Computed values

At the PBE level, orthorhombic Cs2AgVO4 (Cmc21) shows an electron band mass of 0.61 m0. At the PBEsol level, a neutral Cd-site vacancy (site 6 of 6) in monoclinic Cd3SSe2 (Cm) (36-atom cell) (remark: doubtful: the moment doesn't fit the electron count, so bands are partly filled on this k-mesh) shows a total spin magnetic moment of the cell of 0.512 μ_B and a highest spin moment of any atom of 0.095 μ_B. According to WC, cubic MgSn3Se4 (Pm-3m) has a transverse acoustic velocity vT in polycrystalline form of 2.320 km s⁻¹ and a Debye temperature from elastic constants of 260.3 K. According to r2SCAN+rVV10, Sn substituting for Nb in monoclinic NbW3Te8 (Pm) (1 in 4) (remark: doubtful: it includes the strain energy of another functional's geometry) has a substitution energy of 3.1 eV. According to PBEsol, a (11-20)-oriented surface of hexagonal TiTaSi2 (P-6m2) (4.4 Å film) has a DOS within ~0.2 eV of EF of 0.911 states/eV per atom. According to r2SCAN+D3(BJ), a sheet of Mg4I5Br3 (Cm) (1 layer) has a valence band maximum below the vacuum level of 6.8 eV. According to rSCAN, a (100)-oriented surface of orthorhombic Cd2Hg2ZnS5 (Imm2) (4.1 Å film) (remark: doubtful: it includes the strain energy of another functional's geometry) has a specific surface energy of 0.3 J m-2. At the PW91 level, trigonal InAlN2 (P3m1) (under +1.5% of biaxial strain in the (0001) plane (on the ordered crystal's own axes)) shows a theoretical max. energy gap near EF of 0.998 eV and a theoretical energy of the lowest unoccupied state relative to the highest occupied state of 0.998 eV. Experiment gives Al0.5In0.5N (alloy, wurtzite, P63mc) an optical gap of 2.56 eV (film, sputtered on sapphire, degenerate n-type 10^20-10^21 cm-3, Burstein-Moss shifted). According to LDA, a (100)-oriented surface of C54 titanium disilicide (Fddd) (7.2 Å film) has a work function Φ of 4.1 eV. As measured, TiSi2 (Fddd) has a work function of 3.95 eV. At the PBE level, a (010)-oriented surface of monoclinic CuGaSeTe (Cc) (8.3 Å film) shows a theoretical VBM–CBM gap of 1.0 eV. Experimentally, CuGaSeTe (I-42d) has a band gap of 1.5 eV (film, optical transmittance and reflectance). At the PBE level, MgZnSnGeO6 (R3) shows an a of 5.192 Å, a c lattice constant of 14.07 Å, a calculated density of 5.717 g/cm3, a ⟨dNN⟩ of 1.974 Å, a Sn–neighbour distance averaged over the 6 closest atoms of 2.099 Å and a Ge–neighbour distance averaged over the 6 closest atoms of 1.946 Å. At the PW91 level, a (100)-oriented surface of orthorhombic TiVO4 (Cmmm) (9.8 Å film) shows a work function Φ of 6.0 eV. At the PBE level, orthorhombic YPb2TaO6 (Amm2) shows an a of 8.138 Å, a lattice parameter b of 6.200 Å and a c lattice constant of 6.422 Å. According to LDA, a neutral Co-site vacancy (next to 3 Co, 6 Ge and 2 Ni) in trigonal NiCo2Ge2 (P3m1) (30-atom cell) has a mean outward relaxation of the nearest neighbours around the defect of -0.008 Å and a maximum host-atom displacement of 0.074 Å. At the r²SCAN level, a (11-20)-oriented surface of trigonal AlCu2InO4 (P-3m1) (6.2 Å film) shows a specific surface energy of 0.8 J m-2. At the LDA level, Ti substituting for Ta in trigonal TaCrAlC (P-3m1) (25% Ti) (remark: doubtful: the average over energy may be far from the value at the Fermi level itself, and can even change the other way) shows a DOS within ~0.4 eV of EF of 0.579 states/eV per atom. According to r²SCAN, P substituting for N in hexagonal tantalum nitride (TaN) (P63/mmc) (1 in 18) has a DOS within ~0.4 eV of EF of 0.159 states/eV per atom. According to r2SCAN+D3(BJ), neutral interstitial S in trigonal W2S2SeTe (P3m1) (24-atom cell, from the pure elements) (remark: doubtful: the cells may differ in a second way, such as a distortion that only some of them made, so their differences needn't come from the stated change) has a defect formation energy of 1.0 eV. According to PBEsol, a neutral Ga-site vacancy in rhombohedral InGaPAs (R3m) (28-atom cell, from the pure elements) has a defect formation energy of 2.3 eV. According to LDA, the (11-20) surface of NiCu (P-6m2) (6.2 Å film) has a work function Φ of 4.9 eV. According to r²SCAN, a (110)-oriented surface of tetragonal Mg3Zn2O5 (I4/mmm) (4.3 Å film) has an E_vac − E_CBM of 2.7 eV. At the r²SCAN level, a slab model of the (010) surface of Ag2InSn (about 10 Å thick (on the ordered crystal's own axes)) shows a work function Φ of 4.2 eV. According to PBEsol, scheelite-type lead molybdate has a V/N of 15 Å³/atom. Experimentally, PbMoO4 (I41/a) has a volume of 14.88 Å³/atom (diffraction). According to r²SCAN, Sb substituting for S in rhombohedral CdBe3SSe3 (R3m) (1 in 4) has a highest spin moment of any atom of 0.253 μ_B. According to r²SCAN, a (110)-oriented surface of stishovite (silica) (14.8 Å film) has a specific surface energy of 1.5 J m-2. Experimentally, SiO2 (phase not stated) has a mean surface energy of 0.307 J/m² (silica). At the PBE level, NaYF4 (R-3m) shows a theoretical Eg^dir of 7.183 eV. According to PBEsol, zinc-blende InAs (F-43m) has a V/N of 28 Å³/atom. As measured, it has a volume of 27.79 Å³/atom (diffraction). At the r²SCAN level, an isolated sheet of trigonal germanium diselenide (GeSe2) (P-3m1) (3 layers) shows a DOS within ~0.2 eV of EF of 0.161 states/eV per atom. At the PBEsol level, Zn substituting for Ga in tetragonal gallium phosphide (GaP) (I-4m2) (under +1.5% of biaxial strain in the (001) plane, 25% Zn) shows a theoretical max. energy gap near EF of 1.184 eV and a theoretical energy of the lowest unoccupied state relative to the highest occupied state of 0.000 eV. As measured, undoped GaP (phase not stated) has a band gap of 2.25 eV (300 K, thermal band gap). According to PW91, a slab model of the (001) surface of gallium nitride (GaN) (about 8 Å thick) has an E_vac − E_CBM of 4.4 eV. According to PBEsol, a (11-20)-oriented surface of hexagonal Sc2CO (P-6m2) (7.5 Å film) has a specific surface energy of 1.3 J m-2. According to PBE, orthorhombic PtNiSi2 (Pmn21) has an a of 3.498 Å, a lattice parameter b of 5.422 Å, a c lattice constant of 5.856 Å, a calculated density of 9.268 g/cm3, a ⟨dNN⟩ of 2.367 Å and a separation of the closest pair of atoms of 2.364 Å.